DFT results

WC gives orthorhombic AsNbPTa (Imm2) (shear strain of +6.75% between the [001] and [010] directions) (remark: doubtful) a DOS within ~0.2 eV of E_F of 0.115 states/eV per atom.

PBE gives orthorhombic F4MgSr (Cmc21) (+2% isotropic strain within the (001) plane) an atomic volume of 14 A^3/atom. As measured, unstrained F4MgSr (P21) has a volume of 13.31 Å³/atom (298 K, diffraction).

PBE+D3(BJ) predicts that trigonal S3SeW2 (P3m1) (-1.2% isotropic strain within the (0001) plane) has a perpendicular strain ε_⊥ along the (0001) normal of 0.404 %.

PBE gives CaIn (Pm-3m) an atomic volume of 29 A^3/atom.

PBE gives tetragonal HfS2 (P42/nmc) (remark: doubtful) a lowest Γ-point phonon frequency excluding acoustic modes (imaginary reported as negative) of -72.12 cm-1 and a direction-averaged optical dielectric constant of 11.82. As measured, HfS2 (P-3m1) has an electronic permittivity of 6.2 (in the basal plane).

PBE predicts that monoclinic Cd4Ni2Se3Te3 (Pm) has a total magnetic moment per atom of 0.2 μ_B/atom.

LDA gives rhombohedral CdSe2SnTe (R3m) (with the lattice vectors of PbSnSe2Te) a DOS within ~0.2 eV of E_F of 0.508 states/eV per atom.

PBE gives wurtzite AlSb (P63mc) a G_VRH of 28.48 GPa, a VRH-averaged elastic modulus E of 71.76 GPa, an elastic stiffness coefficient c13 of 23.32 GPa, an elastic stiffness coefficient c33 of 105.5 GPa and an elastic stiffness coefficient c44 of 23.15 GPa. Experiment gives AlSb (zincblende, F-43m) a shear modulus of 31.1 GPa (isotropic polycrystal average) and a Young's modulus of 79.4 GPa (isotropic polycrystal average).

PBE gives tetragonal RhSi3Tb (I4mm) (-0.75% isotropic strain within the (001) plane) a total magnetic moment per atom of 1.2 μ_B/atom.

optB88-vdW gives β′-CuZn (remark: without LO-TO splitting) a highest Γ-point phonon frequency of 185 cm-1.

PBE gives monoclinic BiNbTe5 (Pm) a volumetric mass density of 4.161 g/cm^3, an average nearest-neighbor distance of 2.702 angstrom, a cell length a of 7.442 angstrom, a b-axis length of 5.962 angstrom, a length of lattice vector c of 8.552 angstrom and a lattice angle β of the conventional cell of 98.70 degrees.

r²SCAN+D3(BJ) predicts that tetragonal F5Ta (I4/m) (remark: without LO-TO splitting) has a highest Γ-point phonon frequency of 720 cm-1.